| formula | space group | case | theory | remark | result | observed |
|---|---|---|---|---|---|---|
| ordered Ba2C2Br0.5Cl0.5 | No. 5 | - | SCAN | doubtful: it includes the strain energy of another functional's geometry | formation enthalpy -0.99 eV per atom | - |
| cotunnite hafnium(IV) oxide | - | Pd_{Hf} defect, 1/8 substitution | r²SCAN | doubtful | calculated largest gap near EF 2.209 eV | undoped HfO2 (amorphous): band gap = 5.7 eV (electron energy loss spectroscopy) |
| Hf2Ti3CN4 | No. 107 | Zr_{Hf} defect (next to 1 C and 5 N), 25% Zr doping | DFT-LDA | - | average DOS within approximately ±0.4 eV of the Fermi level 0.369 states/eV per atom | - |
| CsKPdH4(100) surface | No. 119 | film thickness 12.1 Å | r²SCAN | - | E_vac − E_VBM 4.48 eV | - |
| Y3CuAl5(10-10) surface | No. 189 | film thickness 6.0 Å | HSE | doubtful: it includes the strain energy of another functional's geometry | surface energy γ 1.47 J/m2 | - |
| TaW2SnS8 | Cm | - | rVV10 | - | formation enthalpy -0.73 eV per atom | - |
| La2Ti2SiO9 | No. 12 | Sn_{Ti} defect (site 1 of 2), 1/4 substitution | HSE | - | substitution energy 5.37 eV | - |
| Ag2GeS3 | No. 36 | Sn_{Ge} defect, 1/6 substitution | DD-r2SCANH+SOC | - | calculated largest gap near EF 1.726 eV; calculated ε(lowest unoccupied) − ε(highest occupied) 1.726 eV | Ag2GeS3 (Cmc21): optical gap = 2.04 eV (extrapolated as for an indirect gap, at an unstated temperature, by diffuse reflectance, on a polycrystalline sample) |
| δ′-dititanium nitride | No. 141 | Nb_{Ti} defect, 1/20 substitution | GGA-PBEsol | - | substitution energy 0.69 eV | - |
| ordered GeS1.5Se0.5 | No. 8 | I_{Se} defect, 16.7% I doping | GW (G₀W₀@r2SCAN) | - | calculated largest gap near EF 1.756 eV | - |
| MgLaCoAl2 | No. 123 | Ni_{Co} defect, 1/8 substitution | AM05 | - | average DOS within approximately ±0.4 eV of the Fermi level 0.434 states/eV per atom | - |
| ordered Cs0.5K0.25Rb0.25Mg0.5Cd0.5Sb | No. 42 | - | PBEsol+D3(BJ) | - | CsRbMgCdSb2–CsKMgCdSb2 mixing energy (Pmm2 endmembers as reference) -0.103 meV/atom | - |
| Cs4BeP2 | R-3m | (11-20) surface, 6.0 Å film | GGA-PBEsol | - | surface energy γ 0.17 J/m2 | - |
| ordered Hf0.75Zr0.25S2 | No. 166 | sheet, 1-layer slab | rev-vdW-DF2 | - | EA 5.38 eV | - |
| Mo3S2Se4 | - | As substituting for S (site 2 of 2) in a sheet, 16.7% As | r2SCAN+rVV10 | doubtful | EA 5.40 eV | - |
| Ti3Ta2NbGe4 | No. 38 | - | r2SCAN+rVV10 | doubtful: it includes the strain energy of another functional's geometry | formation enthalpy -0.63 eV per atom | - |